BiBO3 [R3c] by HSE06 hybrid DFT => mean atomic volume 13 A^3/atom; vs expt.: BiBO3 (P21/c): volume = 13.07 Å³/atom (diffraction)
Bi2 Co1 Rh1 Zr2 [I4̄2d, tetragonal] by DFT (PBE) => mean atomic volume 21 A^3/atom
BaHgGeS4 [Ama2] by r2SCAN+rVV10 => mean atomic volume 26 A^3/atom
Ba5 Pd1 Zn4 [P1̄, triclinic] by r2SCAN meta-GGA => mean atomic volume 34 A^3/atom
LiVF3 [Fddd] by r2SCAN+rVV10 => mean atomic volume 11 A^3/atom
KLiF2 [I-42d] by r2SCAN meta-GGA => mean atomic volume 14 A^3/atom
cubic cesium perchlorate [F4̄3m, cubic] by HSE06 hybrid DFT => mean atomic volume 22 A^3/atom; vs expt.: volume = 21.01 Å³/atom (diffraction)
Re1 Rh1 Zr2 [Pm3̄m, cubic] by r2SCAN meta-GGA => mean atomic volume 18 A^3/atom
LiCaBi [Pnma] by r2SCAN meta-GGA => mean atomic volume 26 A^3/atom
Pt3Ga5Sn [P3m1] by r2SCAN meta-GGA => mean atomic volume 18 A^3/atom
Lu4Rh7Ge6 [Im-3m] by r2SCAN meta-GGA => mean atomic volume 17 A^3/atom; vs expt.: volume = 16.48 Å³/atom (diffraction)
cerium vanadate [I4₁/amd, tetragonal] by r2SCAN+U => mean atomic volume 15 A^3/atom; vs expt.: volume = 14.73 Å³/atom (diffraction)